Computed values

Compound & Symmetry & System & Theory & Remark & Result & expt. \\
\hline
Li2HOI & Pnma & +3.6% shear strain between [100] and [010] & DFT (PBE) & - & computed bandgap energy 4.33 eV & - \\
ordered Sc0.8Al0.2N & Immm & +3% biaxial strain in the (001) plane & DFT (PBEsol) & - & atomic volume 11.2 Å³/atom & - \\
LiPb & P4/mmm & - & WC & - & density of states within about 0.2 eV of the Fermi energy 0.345 states/eV per atom; mean magnitude of the group velocity on the Fermi surface 13.39 10⁵ m/s & - \\
CoAu2Cu & C2/m & at 12 GPa & SCAN & - & net spin moment 0.46 μB per atom & - \\
ordered GaP0.625As0.375 & Pm & - & DFT (PBE) & - & computed bandgap energy 0.93 eV & - \\
FeSbSe4 & - & sheet & DFT (PBEsol) & not the ground state & computed bandgap energy 0.00 eV & - \\
VZn2Al & P4/mmm & - & DFT-LDA & without LO-TO splitting & top zone-centre optical mode 352 cm⁻¹ & - \\
PdCu3 & Pmmm & on the lattice of PdNi3 & DFT (PBEsol) & - & density of states within about 0.2 eV of the Fermi energy 0.323 states/eV per atom; mean magnitude of the group velocity on the Fermi surface 7.723 10⁵ m/s & - \\
nickeline (NiAs) & P6_3/mmc & +0.75% uniaxial strain along [11-20] & PET-MAD-S 1.6 (machine-learned potential) & - & E_strained − E_unstrained 0.330 meV/atom; uniaxial stress (tension positive) 1.061 GPa & - \\
W2CoPt & Pmm2 & - & PET-OMat-S (machine-learned potential) & - & atomic volume 14.5 Å³/atom & - \\
HfGeO4 & P-42_1m & - & DFT (PBEsol) & - & bulk modulus B 227 GPa & HfGeO4 (I41/a): bulk modulus 242 GPa \\
TiAgAl2 & P4/mmm & - & EAM (force field) & doubtful: it relaxed to a cell whose proportions differ from the given one's by over 8% & G_Hill 22.20 GPa; Young's modulus (Voigt–Reuss–Hill average) 61.18 GPa; single-crystal elastic constant C11 108.7 GPa; single-crystal elastic constant C12 85.26 GPa; single-crystal elastic constant C13 70.93 GPa; single-crystal elastic constant C33 90.64 GPa & - \\
Al5InP4As2 & Cm & - & DFT (PBEsol) & - & computed minimum vertical band gap 1.709 eV & - \\
TiNbO4 & Pca2_1 & - & DFT (PBE) & - & atomic volume 11.8 Å³/atom & - \\
Ga5BAsSb5 & Pmm2 & - & DFT-LDA & - & atomic volume 25.0 Å³/atom & - \\
MgZn2O3 & Imm2 & +2.4% uniaxial strain along [001], other dimensions held & SevenNet-0 (machine-learned potential) & - & E_strained − E_unstrained 3.245 meV/atom; uniaxial stress (tension positive) 3.480 GPa & - \\
PtRhAl4 & P4/mmm & +4.5% uniaxial strain along [100] & DFT (PBE) & - & density of states within about 0.2 eV of the Fermi energy 0.415 states/eV per atom & - \\
YGa3N4 & C2/m & on the lattice of YSc3N4 & DFT (PBE) & - & mean nearest-neighbor separation 2.035 Å; average distance from the Ga site to its 6 nearest neighbors 2.291 Å & - \\
MgHfSi & P6_3/mmc & - & MACE-MPA-0 (machine-learned potential) & - & bulk modulus B 109 GPa & - \\
SnO2 & P4_2/nmc & - & r²SCANh & - & computed minimum vertical band gap 2.526 eV & SnO2 (rutile, P42/mnm): band gap 3.5 eV \\
cubic SrZrO3 & Pm-3m & - & DFT (PBEsol) & - & mean clamped-ion dielectric constant 4.642; mean long-wavelength refractive index 2.155; signed birefringence (nε − nω) 0.000 & - \\
ScAlO3 & C2/m & +1.6% biaxial strain in the (001) plane & MACE-MPA-0 (machine-learned potential) & - & E_strained − E_unstrained 6.114 meV/atom; average in-plane stress (tensile positive) 5.182 GPa & - \\
orthorhombic InS & Pnnm & started as P21/c & DFT (PBEsol) & - & G_Hill 20.65 GPa; Young's modulus (Voigt–Reuss–Hill average) 51.36 GPa; energy per atom referenced to the Pnnm structure -0.04 meV/atom; Poisson's ratio νH in the Hill approximation 0.244; longitudinal sound velocity vl (polycrystalline) 3.393 km s⁻¹ & - \\
Pd3Co3Si2Ge & Pm & +2.25% shear strain between [001] and [010] & optB88-vdW & - & net spin moment 0.20 μB per atom & - \\
Ba2SrWO6 & R-3 & - & PET-MAD-S 1.6 (machine-learned potential) & - & atomic volume 15.8 Å³/atom & - \\
hexagonal Ni2In & - & - & DFT (PBEsol) & - & atomic volume 13.5 Å³/atom & volume 12.97 Å³/atom (diffraction) \\
Cu5NiSn2 & Amm2 & -1% biaxial strain in the (010) plane & r2SCAN meta-GGA & - & longest Cu bond length in the first coordination shell 2.936 Å; out-of-plane strain ε⊥ for the (010) orientation 1.458 % & - \\
MgHg4S4Se & R3m & - & PET-OMat-S (machine-learned potential) & - & bulk modulus B 48 GPa & - \\
ZrTi3O8 & P-4m2 & -1.2% biaxial strain in the (110) plane & GFN1-xTB (tight binding) & - & atomic volume 10.8 Å³/atom & - \\
ordered AlTe0.5Se0.5 & - & sheet & DFT-LDA & doubtful & CBM depth below vacuum 3.95 eV & - \\
GaB3N2P2 & Cm & - & rev-vdW-DF2 & - & harmonic mean of the directional hole effective masses 0.415 m₀ & - \\
TiWAl & Fmm2 & -1.6% uniaxial strain along [010] & DFT (PBEsol) & - & atomic volume 15.5 Å³/atom & - \\